Simulation summary

| compound | space group | case | method | remark | result | expt. |
|---|---|---|---|---|---|---|
| Ni₅Si₃(101̄2) | P6₃/mcm, No. 193 | no spin | r2SCAN meta-GGA | - | surface formation energy 1.5 J/m2 | - |
| orthorhombic KSCN(100) | - | - | r2SCAN meta-GGA | - | surface formation energy 0.2 J/m2 | - |
| InSc₂S(101̄0) | P6₃/mmc, No. 194 | - | r2SCAN meta-GGA | - | r2SCAN energy change on adsorption of NH₃ without dissociation -1.04 eV | - |
| CdHgMg₂S₄ | Pc, No. 7 | - | r2SCAN+rVV10 | - | ρ_calc 4.27 g/cm³; energy above the convex hull of competing phases 40 meV atom⁻¹; cohesive energy (E_coh) 3.32 eV/atom | - |
| NdHfSbO6 | P312 | - | DD-r2SCANH | 4f levels left out | calculated band gap Eg 6.4 eV | - |
| Ir₂Sr₃O₇ | P2/c, No. 13 | - | HSE06 hybrid DFT | - | calculated direct band gap 1.34 eV | Ir2Sr3O7 (I4/mmm): smallest direct gap = 0.3 eV (single crystal, 10 K, optical conductivity from ab-plane reflectivity) |
| Mo₂TbRbO₈ | C2/c, No. 15 | - | HSE06 hybrid DFT | - | formation energy -2.4 eV/atom | - |
| CuCd2GaTe4 | I-42m | (102) surface | the study of adsorption in HSE06 (starting from r2SCAN+rVV10's structures) | - | oxygen adsorption energy calculated with the HSE06 hybrid functional 1.71 eV; sulfur adsorption energy calculated with the HSE06 hybrid functional 0.63 eV; ΔΔE_ads(O − S) from HSE06 hybrid DFT 1.08 eV | - |
| VCrSi4 | P2 | - | r2SCAN meta-GGA | - | volume per atom 12 A^3/atom | - |
| Nb₁₆C | P4/mmm, No. 123 | no spin | r2SCAN meta-GGA | - | ρ_calc 8.36 g/cm³; cohesive energy (E_coh) 6.54 eV/atom; total DOS at the Fermi energy 1.218 per eV per atom | - |
| YCoW2O8 | P2 | - | r2SCAN+U | - | ρ_calc 7.48 g/cm³; energy above the convex hull of competing phases 38 meV atom⁻¹ | - |
| LiRbHPO₃ | C2, No. 5 | - | r2SCAN+rVV10 | - | volume per atom 13 A^3/atom | - |
| NaCl-type RuH | - | - | r2SCAN meta-GGA | - | compression modulus 298 GPa | - |
| Pd₂Ca₅Sb(001) | I4/mcm, No. 140 | - | RPBE | - | DFT-RPBE adsorption energy E_ads of H -0.38 eV | - |
| In₃Te₂ | P3̄m1, No. 164 | - | r2SCAN meta-GGA | - | rigidity modulus 4 GPa; tensile modulus 11 GPa | - |
| V₁₂O₂₉ | C2/m, No. 12 | - | r2SCAN+U | - | rigidity modulus 43 GPa; tensile modulus 111 GPa | - |
| OsNb₂B₂ | P4/mnc, No. 128 | - | r2SCAN meta-GGA | - | ρ_calc 11.05 g/cm³; energy above the convex hull of competing phases 23 meV atom⁻¹; cohesive energy (E_coh) 7.31 eV/atom; total DOS at the Fermi energy 0.45 per eV per atom | - |
| GaCsP | C2/m, No. 12 | - | HSEsol | - | volume per atom 28 A^3/atom | - |
| ZrHf₂As(113) | Cmcm, No. 63 | - | r2SCAN meta-GGA | - | surface formation energy 2.0 J/m2 | - |
| La3Rh4Si4 | Immm | neutral La vacancy | r2SCAN meta-GGA | - | change in net magnetic moment per vacancy 0.00 μB | - |
| V₄CrFe₃O₁₆ | P2/m, No. 10 | - | r2SCAN+U | - | rigidity modulus 58 GPa; tensile modulus 147 GPa | - |
| La7Ta8SbO8N16 | P1 | - | HSE06 hybrid DFT | - | calculated band gap Eg 2.1 eV | - |
| InZn₂Zr(111) | P4/mmm, No. 123 | - | RPBE | on (111), N next to Zr, H to Zn and Zr | dissociative adsorption barrier of gas-phase NH₃ (RPBE) 0.30 eV; RPBE energy barrier for NH₃ dissociation from the molecularly adsorbed state 1.04 eV; RPBE energy of the NH₃ dissociation transition state relative to the gas-phase molecule and clean surface 0.299 eV | - |
| InTcZr₂ | P4/mmm, No. 123 | - | r2SCAN+rVV10 | - | compression modulus 135 GPa | - |
| GaInY₂Ge(013) | Pmc2₁, No. 26 | - | r2SCAN meta-GGA | - | surface formation energy 1.1 J/m2 | - |
| BiAsO₄(301) | I4₁/amd, No. 141 | - | r2SCAN meta-GGA | - | surface formation energy 0.5 J/m2 | - |
| InHf₂C MAX phase | - | - | r2SCAN meta-GGA | - | compression modulus 139 GPa | - |
| K3AuI6 | P21/c | - | r2SCAN+rVV10 | - | net spin moment 0.0 μB/atom | - |
| IrMnZr(001) | Imma, No. 74 | - | r2SCAN meta-GGA | - | r2SCAN energy change on adsorption of H₂O without dissociation -1.14 eV | - |
| GaTi₄C₃ MAX phase | - | - | r2SCAN meta-GGA | - | compression modulus 187 GPa | - |
| Si7C | P-43m | - | r2SCAN+rVV10 | - | ρ_calc 2.51 g/cm³; energy above the convex hull of competing phases 259 meV atom⁻¹; cohesive energy (E_coh) 5.00 eV/atom; total DOS at the Fermi energy 0.03 per eV per atom | - |
| GaHf3N2 | P63/mmc | - | DFT (PBEsol) | - | formation energy -1.4 eV/atom | - |